Simulation summary

According to PET-OMat-S+D3(BJ) (machine-learned potential), In5P4As in I-4 (remark: without LO-TO splitting) has a highest phonon wavenumber at q = 0 (without LO–TO splitting) of 334 1/cm. At the LDA level, Fe5Mn in P-3m1 (biaxial ε_∥ = +0.75%, (0001) plane) shows a density of states N(E) averaged over approximately E_F ± 0.2 eV of 1.248 states/eV per atom, a spin polarization P close to the Fermi level of 47.73 % and a maximum site-projected spin moment of 2.050 μB. At the PBEsol+SOC level, Se in Pm-3m shows a density of states N(E) averaged over approximately E_F ± 0.2 eV of 0.506 states/eV per atom and a mean magnitude of the group velocity on the Fermi surface of 15.19 10⁵ m/s. Experiment gives Co (Fm-3m) a bulk modulus of 187 GPa (fcc). According to LDA, β-Co (remark: doubtful) has a bulk modulus of 270 GPa. According to PBE, Al3Ga3As5Sb in Cm (biaxial ε_∥ = +1%, (001) plane) has a directionally averaged hole effective mass (harmonic mean) of 0.105 m0, a strain energy of 2.073 meV atom⁻¹ and a ⟨σ_∥⟩ (tension positive) of 1.347 GPa. According to PBE, Pt4NaSb2 in R-3m has a density of states N(E) averaged over approximately E_F ± 0.2 eV of 0.616 states/eV per atom. According to rev-vdW-DF2, Ge4S2SeTe in Pm has a volume of 23.7 Å^3/atom. According to PBE, TaWC2 in P4/mmm (constrained to the NbTaC2 lattice) has an elastic Debye temperature θ_D of 529.1 K. In the lab, PbSe (Fm-3m) shows a shear modulus of 25.4 GPa, a Young's modulus of 64.8 GPa, a C11 of 124 GPa (300 K), a C12 of 19.3 GPa (rock salt, 298 K) and a C44 of 15.53 GPa (cubic, single crystal, 298 K). At the PBEsol level, rock-salt PbSe in Fm-3m shows a modulus of rigidity (Hill average) of 30.18 GPa, a Young's modulus (Voigt–Reuss–Hill average) of 76.26 GPa, an elastic stiffness constant C11 of 138.6 GPa, an elastic stiffness constant C12 of 11.32 GPa and an elastic stiffness constant C44 of 17.36 GPa. At the SevenNet-l3i5 (machine-learned potential) level, CoCu2Al in P3m1 (at 10 GPa) shows a volume of 11.8 Å^3/atom. According to PBE, HfZrO4 in P4/mmm has a volume of 11.0 Å^3/atom. According to PBE, Ta2LiRbO6 in R32 (remark: without LO-TO splitting) has a highest phonon wavenumber at q = 0 (without LO–TO splitting) of 888 1/cm. At the r2SCAN level, ReTaS2Te2 in Imm2 shows a maximum first-shell bond length around tantalum of 2.399 Å. According to PBE, CuCo in P-6m2 has a density of states N(E) averaged over approximately E_F ± 0.2 eV of 0.978 states/eV per atom, a mean magnitude of the group velocity on the Fermi surface of 3.192 10⁵ m/s, a spin polarization P close to the Fermi level of -64.57 % and a maximum site-projected spin moment of 1.586 μB. At the PBEsol level, SnRh in P6_3/mmc shows an E_f of -0.17 eV per atom. Experiment gives unstrained Sb2SeTe2 (R-3m) a band gap of 0.34 eV (296 K, optical transmission). According to LDA, tetradymite-type Sb2SeTe2 in R-3m (+3% strain along [11-20], no Poisson relaxation) has a calculated bandgap of 0.00 eV. At the PBEsol level, ErCu2Y in Fm-3m (constrained to the YCu2In lattice) shows a density of states N(E) averaged over approximately E_F ± 0.2 eV of 1.454 states/eV per atom, a mean magnitude of the group velocity on the Fermi surface of 1.923 10⁵ m/s, a spin polarization P close to the Fermi level of -60.46 %, a modulus of rigidity (Hill average) of 47.33 GPa, a Young's modulus (Voigt–Reuss–Hill average) of 125.5 GPa and an elastic stiffness constant C11 of 164.7 GPa. At the MACE-MPA-0 (machine-learned potential) level, SrAsNO2 in P4/mmm shows a volume of 11.9 Å^3/atom. According to PET-OMat-S (machine-learned potential), Ge3Si3N8 in Pm has a volume of 11.6 Å^3/atom. In experiments on GaN (2H, P63mc), the band gap is 3.39 eV (direct). According to PBE0@PBE, GaN in P-6m2 has a calculated minimum direct energy gap of 3.537 eV. According to PBE0, FeAu2ScO4 in C2/m (+1% biaxial strain parallel to (001), zero out-of-plane strain) has a net magnetization of 0.00 μB/atom. According to PBE, monoclinic WO3 in P2_1/c (under 2 GPa pressure) (remark: doubtful) has a directionally averaged hole effective mass (harmonic mean) of 1.867 m0. According to PBEsol, ZnK4PAs in R3m has an E_f of -0.40 eV per atom. At the PBE+U level, CoMnBa4O6 in Cc shows a volume of 18.1 Å^3/atom. According to PET-OMat-S (machine-learned potential), Ru2HfN3 in P-3m1 has a modulus of rigidity (Hill average) of 145.5 GPa, a Young's modulus (Voigt–Reuss–Hill average) of 374.8 GPa, an elastic stiffness constant C11 of 543.0 GPa, an elastic stiffness constant C12 of 237.7 GPa, an elastic stiffness constant C13 of 182.7 GPa and an elastic stiffness constant C33 of 400.1 GPa. When SrHfO3 (perovskite) is measured, the density is 7.74 g/cm³ (from unit-cell volume). According to r2SCAN, tetragonal SrHfO3 in I4/mcm has a density of 7.678 g/cm3, a mean nearest-neighbour (NN) spacing of 2.178 Å, a lattice parameter along the a axis of 5.733 Å, a c of 8.267 Å and an average distance from the Hf site to its 6 nearest neighbors of 2.068 Å. At the PBE level, In2PAs in I-42d (remark: without LO-TO splitting) shows a highest phonon wavenumber at q = 0 (without LO–TO splitting) of 302 1/cm. According to PBEsol, V2Al5 in P4/mbm (+1% biaxial strain in the (001) plane, other dimensions held) has a density of states N(E) averaged over approximately E_F ± 0.4 eV of 0.612 states/eV per atom, a strain energy of 2.963 meV atom⁻¹ and a ⟨σ_∥⟩ (tension positive) of 2.858 GPa. According to PBEsol, LuLaMgO4 in I4mm (under 1.5 GPa pressure) has a volume of 12.3 Å^3/atom. According to PET-MAD-S 1.6+D3(BJ) (machine-learned potential), MoWS3Se in P3m1 (biaxial ε_∥ = +2%, (0001) plane) has a strain energy of 12.80 meV atom⁻¹ and a ⟨σ_∥⟩ (tension positive) of 5.355 GPa. At the optB88-vdW level, Ge2BiSbTe5 in R3m (remark: doubtful: the gap is so narrow that the bands may be inverted) shows a m_e* of 0.18 m0. At the PBE+D3(BJ) level, AlBP2 in P-6m2 (remark: doubtful) shows a c of 6.850 Å.